{"formula": "Al2Pt2Lu", "sg": "P4/nmm, tetragonal", "xc": "WC", "remark": "doubtful", "density of states within about 0.2 eV of the Fermi level [states/eV per atom]": 0.448}
{"formula": "La2Sb2O4I3Br", "sg": "I4mm, tetragonal", "xc": "optB88-vdW", "hole mass (harmonic mean over directions) [m_e]": 1.286}
{"formula": "Al2In2ScN5", "sg": "R3m, rhombohedral", "case": "R3m order with 30% unlike pairs", "xc": "GGA-PBEsol", "calculated band gap [eV]": 0.88}
{"formula": "BiInK2I6", "sg": "R3, rhombohedral", "xc": "GGA-PBEsol", "formation energy [eV/atom]": -1.03}
{"formula": "ordered Ga0.4In0.6N", "sg": "I4/mmm, tetragonal", "xc": "OFR2", "volume [Å³/atom]": 11.5}
{"formula": "Ga3Ni2Ti3", "sg": "P-62m, hexagonal", "case": "on the lattice of Ti3Ru2Ga3", "xc": "MS1", "density of states within about 0.2 eV of the Fermi level [states/eV per atom]": 0.817}
{"formula": "PbCdTl2S4", "sg": "P4/nbm, tetragonal", "xc": "SevenNet-0 (machine-learned potential)", "highest zone-centre vibration of the computed cell [cm⁻¹]": 281.3, "energy relative to the I-42m order [meV/atom]": 0.602}
{"formula": "GaCuPd2", "sg": "P4/mmm, tetragonal", "case": "-1.6% biaxial strain in the (001) plane", "xc": "SCAN", "remark": "doubtful", "mean Fermi velocity [10⁵ m/s]": 5.926}
{"formula": "orthorhombic SiS2", "case": "-1% uniaxial strain along [001]", "xc": "HSE06+D3", "calculated smallest direct gap [eV]": 4.492, "energy relative to the unstrained cell [meV/atom]": 1.140, "uniaxial stress, positive in tension [GPa]": -1.310}
{"formula": "FeZrH", "sg": "Pmma, orthorhombic", "xc": "GGA-PBEsol", "remark": "without LO-TO splitting", "highest zone-center phonon frequency [cm-1]": 1433}
{"formula": "TiSe2", "sg": "Pnma, orthorhombic", "xc": "r2SCAN+rVV10", "formation energy [eV/atom]": -1.25}
{"formula": "CsMgBiCl6", "sg": "P312", "case": "at 3 GPa", "xc": "LAK", "median energy of the optical transitions [eV]": 9.501}
{"formula": "InCu2Y2", "sg": "P4/mbm, tetragonal", "case": "+2.4% uniaxial strain along [110], other dimensions held", "xc": "optB88-vdW", "density of states within about 0.2 eV of the Fermi level [states/eV per atom]": 0.807}
{"formula": "stannite Cu2HgGeS4", "sg": "I-42m", "case": "-2% uniaxial strain along [100]", "xc": "HSE", "calculated band gap [eV]": 1.20, "lab value": "unstrained Cu2HgGeS4 (high-temperature orthorhombic, Pmn21): band gap 1.6 eV"}
{"formula": "Fe3Ge", "sg": "Fm-3m, cubic", "xc": "r²SCAN", "remark": "doubtful", "volume [Å³/atom]": 11.9, "lab value": "Fe3Ge (P63/mmc): volume 12.21 Å³/atom (diffraction)"}
{"formula": "C14 Co2Ta", "case": "+1% biaxial strain in the (0001) plane, other dimensions held", "xc": "r²SCAN", "mean distance to the nearest neighbour [Å]": 2.502, "shortest distance from Co to its first shell of neighbours [Å]": 2.369, "longest distance from Co to its first shell of neighbours [Å]": 2.388}
{"formula": "Ta3Ca2O8", "sg": "C2/m, monoclinic", "xc": "r²SCAN", "mean distance from the Ca site to its 6 nearest neighbours [Å]": 2.369}
{"formula": "CsH5P2O8", "sg": "P-1, triclinic", "xc": "AM05", "calculated smallest direct gap [eV]": 5.885}
{"formula": "ZnLu3N", "sg": "P4/mmm, tetragonal", "xc": "SevenNet-0 (machine-learned potential)", "lowest optical phonon at the zone centre (negative if imaginary) [cm⁻¹]": 51.84}
{"formula": "ZrPbO3", "sg": "P21/m, monoclinic", "case": "-1.2% uniaxial strain along [010]", "xc": "PET-OMAD-S (machine-learned potential)", "energy relative to the unstrained cell [meV/atom]": 0.847, "uniaxial stress, positive in tension [GPa]": -1.686}
{"formula": "Ti2SrPbO6", "sg": "P4/mmm, tetragonal", "case": "at 2 GPa", "xc": "r²SCAN", "remark": "doubtful", "hole mass (harmonic mean over directions) [m_e]": 1.396}
{"formula": "MgIrAgIn", "sg": "P-43m", "xc": "MACE-MPA-0 (machine-learned potential)", "volume [Å³/atom]": 17.4}
{"formula": "Al6GaP4As3", "sg": "R3m, rhombohedral", "xc": "PET-MAD-S 1.6 (machine-learned potential)", "lowest optical phonon at the zone centre (negative if imaginary) [cm⁻¹]": 45.23}
{"formula": "chalcopyrite AlCuS2", "xc": "revM06", "calculated smallest direct gap [eV]": 4.954, "lab value": "band gap 3.45 eV"}